First-principles data

Calculations on Ru2GeSi in P21 with DFT (PBEsol) (remark: doubtful: the gap is so narrow that the bands may be crossed or inverted) yield a theoretical smallest direct gap of 0.268 eV. In experiments on RuSi0.5Ge0.5 (alloy, P213), the band gap is 0.2 eV (electrical transport).